[GFN1-xTB (tight binding)] CGe2Si (#187), at 1.5 GPa: mean atomic volume = 23 Å3/atom
[DFT-PBEsol] O5STi (#62), +1.6% biaxial strain in the (001) plane: mean atomic volume = 14 Å3/atom; vs observed: unstrained O5STi (Pnma): volume 12.95 Å³/atom (298 K, diffraction)
[DFT-PBEsol] δ-titanium(III) nitride, -3.6% uniaxial strain along [111]: mean atomic volume = 9 Å3/atom; vs observed: unstrained TiN (Fm-3m): volume 9.51 Å³/atom (diffraction)
[DFT (LDA)] CaClF (#129), +0.75% biaxial strain in the (001) plane: mean atomic volume = 16 Å3/atom; vs observed: unstrained CaClF (P4/nmm): volume 17.23 Å³/atom (diffraction)
[r2SCAN+SOC] Pb3Y (#221): mean atomic volume = 29 Å3/atom; vs observed: volume 27.89 Å³/atom (diffraction)
[DFT-PBE] NbRb3Se4 (#121): mean atomic volume = 47 Å3/atom
[DFT-PBEsol] MgS (P63mc), started as P63mc: mean atomic volume = 23 Å3/atom; vs observed: MgS (Fm-3m): volume 17.61 Å³/atom (diffraction)
[PET-OMat-S (machine-learned potential)] PbCaVO4 (I4mm): mean atomic volume = 13 Å3/atom
[DFT-PBEsol] full-Heusler MnNi2Sn: mean atomic volume = 13 Å3/atom; vs observed: volume 13.85 Å³/atom (diffraction)
[rSCAN] CaZn5 (#191): mean atomic volume = 17 Å3/atom
[MACE-MPA-0 (machine-learned potential)] anatase-type zirconium(IV) oxide: mean atomic volume = 15 Å3/atom; vs observed: ZrO2 (P21/c): volume 11.73 Å³/atom (298 K, diffraction)
[GFN1-xTB (tight binding)] GeSi3 (P-4m2): mean atomic volume = 23 Å3/atom
[PET-MAD-S 1.6 (machine-learned potential)] CGeSiSn (#8), at 20 GPa: mean atomic volume = 15 Å3/atom
[DFT-PBE] ordered Hf0.5Zr0.5TaO4 (#21): mean atomic volume = 14 Å3/atom
[DFT-PBEsol] Ge3SiO8 (R-3): mean atomic volume = 8 Å3/atom
[PET-OMat-S+D3(BJ) (machine-learned potential)] Ti2Ni2GaP (R3m): mean atomic volume = 14 Å3/atom